First-principles data

formula	space group	functional	theoretical smallest direct gap [eV]	expt.
CuGeO3	Pbam	HSE06	4.03	CuGeO3 (dehydrated dioptase type, R-3): band gap 3.47 eV (powder, 300 K, UV-VIS reflectance)